First-principles data

CuIn₄P₄Se [R3m] by GGA-PBEsol -> V/N 24 A^3/atom
ordered Hf₀.₅Zr₀.₂₅Ti₀.₂₅O₂ [Cmm2] by GGA-PBEsol -> V/N 12 A^3/atom
ordered Sn₀.₅Ge₀.₅P [I4̄2d] by r2SCAN-L -> V/N 23 A^3/atom
AsB₂P [Pmc2₁], +1.2% equibiaxial strain in (001) by GFN1-xTB (tight binding) -> V/N 13 A^3/atom
AlGa₅Sb₆ [C222] by HSE06 hybrid DFT -> V/N 29 A^3/atom
Ga₂ScY [Amm2] by DFT-LDA -> V/N 21 A^3/atom
BaN₂S₂Sr₄ [C2/m] by HSE06 hybrid DFT -> V/N 26 A^3/atom
AsCuZn [P6₃mc], +0.8% equibiaxial strain in (112̄0) by r2SCAN meta-GGA -> V/N 18 A^3/atom
HfSSe [P3̄m1] by DFT-LDA -> V/N 22 A^3/atom
Sc5Ga3N8 [Pmmm] by r2SCAN meta-GGA -> V/N 11 A^3/atom
ordered CuAl₀.₅Ga₀.₅Se₂ [I4̄] by HSE06 hybrid DFT -> V/N 22 A^3/atom
La6As2SbBi3 [C2/m], at 1.5 GPa by PET-MAD-S 1.6 (machine-learned potential) -> V/N 33 A^3/atom
α-CuGaO₂, 10 GPa by r2SCAN meta-GGA -> V/N 10 A^3/atom; vs experiment: CuGaO2 (R-3m) at ambient pressure: volume 11.32 Å³/atom (diffraction)
CaSe₄Sn₃ [Cmmm] by r2SCAN-L -> V/N 27 A^3/atom
AlAsGa₂N₂ [P3m1] by MS-PBEl (remark: doubtful: the cell isn't fully relaxed) -> V/N 14 A^3/atom
MgScSnZn [F4̄3m] by HISS -> V/N 20 A^3/atom
SSnTe [I2₁2₁2₁], under uniaxial strain of -1% in the [100] direction by r2SCAN+D3(BJ)+SOC -> V/N 33 A^3/atom
O₂Te [Pmc2₁] by PBEsol+D3 -> V/N 14 A^3/atom; vs experiment: O2Te (P41212): volume 14.66 Å³/atom (diffraction)
ordered Ga₀.₇₅Al₀.₂₅P₀.₂₅As₀.₇₅ [P3m1], +1% equibiaxial strain in (0001) by GFN1-xTB (tight binding) -> V/N 23 A^3/atom
Heusler AlNbRu₂ by r2SCAN+rVV10 -> V/N 15 A^3/atom; vs experiment: volume 14.43 Å³/atom (diffraction)
TiPt2S2Se4 [P3m1] by BEEF-vdW (remark: doubtful: it relaxed to a cell whose proportions differ from the given one's by over 8%) -> V/N 24 A^3/atom
Ag2Al2SeS3 [C2] by HSE06 hybrid DFT -> V/N 22 A^3/atom
NaZn2GaO4 [I-42m] by DFT-LDA -> V/N 12 A^3/atom
ordered Sn₀.₅Ge₀.₂₅Si₀.₂₅ [Pmm2], under uniaxial strain of -2.25% in the [010] direction by BLYP -> V/N 31 A^3/atom
Li4SrAs2 [R-3m] by BEEF-vdW -> V/N 19 A^3/atom
Pt3Al [R-3m] by AM05 -> V/N 14 A^3/atom
AuPd [C2/m] by r2SCAN meta-GGA -> V/N 16 A^3/atom
Ag₃Bi₂K₃ [R3̄m] by SevenNet-0 (machine-learned potential) -> V/N 34 A^3/atom
Hg₂MgS₃ [P3m1] by HSE06 hybrid DFT -> V/N 25 A^3/atom
Co₂CuTa₂V [C2/m] by GGA-PBEsol -> V/N 13 A^3/atom
La₂NiRh₃ [R3̄m] by MACE-MPA-0 (machine-learned potential) -> V/N 19 A^3/atom
rhombohedral CNi₃, under uniaxial strain of +1% in the [112̄0] direction by r2SCAN meta-GGA -> V/N 10 A^3/atom